Q: What does DFT (PBEsol) give for the neutral Ca self-interstitial in LiCaSb (P4/nmm, No. 129) ((001) biaxial strain ε = +1% (indexed on the ordered crystal's axes), 24 atoms per cell, elemental reference states)?
A: The formation energy E$_{f}$ is 2.6 eV.

Q: What does r2SCAN meta-GGA give for a (0 1 0) slab of Sc$_{2}$GaN$_{3}$ (Immm, No. 71) (8.9 Å thick)?
A: The EA is 2.8 eV.

Task: estimate the r2SCAN meta-GGA result for a (0 1 0) slab of Zn$_{5}$S$_{3}$SeTe (Imm2, No. 44) (3.9 Å thick).
Answer: EA 3.1 eV

Task: estimate the DFT (PBE) result for a (1 0 0) slab of ordered Mg$_{0.6}$Zn$_{0.4}$O (C2/m, No. 12) (8.7 Å thick).
Answer: surface energy 2.3 J/m2

Q: What does PET-MAD-S 1.6 (machine-learned potential) give for MgCd2Hg3Te6 (P3m1)?
A: The second-order elastic constant C$_{44}$ is 7.98 GPa and the ν$_{VRH}$ is 0.385.

Q: What does PET-OMAD-S (machine-learned potential) give for a (11$\bar{2}$0) slab of TiS (P$\bar{6}$m2, No. 187) (11.3 Å thick)?
A: The surface energy is 1.8 J/m2.

Q: What does PBEsol0 give for a neutral Sc-on-Ga antisite in ScGa2Al3N6 (C2/m) (36-atom cell)?
A: The computed max. energy gap near E$_{F}$ is 4.397 eV and the computed energy gap between occupied and unoccupied states is 4.397 eV.

Task: estimate the DFT-LDA result for a (1 1 1) slab of Al (Fm$\bar{3}$m, No. 225) (11.7 Å thick).
Answer: density of states within about 0.2 eV of the Fermi energy 0.469 states/eV per atom

Q: What does DFT (PBE) give for Sc2Pt (Pnma)?
A: The unit-cell edge length a is 6.618 Å, the b-axis length is 4.516 Å, the lattice parameter c is 8.250 Å, the volumetric mass density is 7.678 g/cm^3, the average nearest-neighbor distance is 2.700 Å and the minimum interatomic distance is 2.699 Å.
Measurements on it find a = 6.592, b = 4.491, c = 8.206 Å (diffraction, on the paper's own axes).

Q: What does HSE06@PBE give for a neutral missing Se atom (site 2 of 6) in HgZn$_{5}$Se$_{6}$ (Pm, No. 6) (supercell size: 24 atoms)?
A: The computed max. energy gap near E$_{F}$ is 1.547 eV and the computed energy gap between occupied and unoccupied states is 1.547 eV.

Task: estimate the r2SCAN meta-GGA result for a neutral C vacancy (site 2 of 3) in Hf3Nb2C5 (C2/m) (30-atom cell, from the pure elements).
Answer: formation energy E$_{f}$ 1.4 eV

Q: What does HSE06 hybrid DFT give for a slab cut parallel to the (11$\bar{2}$0) plane of Al$_{2}$CTe (≈7-Å-thick layer, indices in the ordered crystal's lattice basis)?
A: The ionisation energy is 5.1 eV.

Task: estimate the DFT (PBEsol) result for a (0 1 0) slab of Al$_{5}$PAs$_{3}$Sb (Cm, No. 8) (8.1 Å thick).
Answer: EA 4.3 eV

Q: What does rSCAN give for Ge substituting for Si in B20 CoSi (P213) (1 in 16) (remark: doubtful: it includes the strain energy of another functional's geometry)?
A: The substitution energy is 1.0 eV.

Q: What does PET-OMat-S (machine-learned potential) give for a (0 1 0) slab of PtNiGeSi (P2$_{1}$/m, No. 11) (5.3 Å thick)?
A: The surface energy is 1.3 J/m2.

Q: What does DFT (PBE) give for a (0 1 0) slab of SnSi$_{2}$CGe$_{2}$ (Cm, No. 8) (7.4 Å thick)?
A: The ionisation energy is 4.6 eV.

Q: What does DFT-LDA give for TiV$_{4}$Si$_{3}$ (I4/mcm, No. 140) (remark: doubtful: it includes the strain energy of another functional's geometry)?
A: The E$_{f}$ is -0.6 eV/atom.

Task: estimate the DFT (PBE) result for TaW (Cmmm, No. 65).
Answer: density of states within about 0.2 eV of the Fermi energy 0.722 states/eV per atom and mean magnitude of the group velocity on the Fermi surface 6.547 10⁵ m/s

Task: estimate the MACE-MPA-0+D3(BJ) (machine-learned potential) result for Al4GeO8 (C2/m).
Answer: lowest zone-center optical phonon frequency (negative if imaginary) 158.8 cm⁻¹

Q: What does PBEsol+D3(BJ) give for a neutral missing P atom in AlP (Imm2, No. 44) (-1% biaxial strain in the (110) plane, 32-atom supercell)?
A: The total magnetization of the cell is 1 μ_B and the maximum site-projected spin moment is 0.076 μ_B.

Q: What does DFT (PBEsol) give for α-Ta$_{2}$C?
A: The E$_{f}$ is -0.7 eV/atom.
Measurements on it find a formation enthalpy of -51 kcal/mol, or -0.737 eV/atom (298 K).

Task: estimate the DFT (PBE) result for a (1 1 0) slab of RuNiAl$_{2}$ (P4/mmm, No. 123) (10.5 Å thick).
Answer: workfunction 4.8 eV

Task: estimate the DFT (PBEsol) result for a (1 1 1) slab of vacancy-ordered double perovskite Cs$_{2}$SnCl$_{6}$ (17.9 Å thick).
Answer: EA 4.1 eV

Q: What does rev-vdW-DF2 give for TiCrCl$_{6}$ (R3, No. 146)?
A: The magnetic moment is 0.5 μB/atom.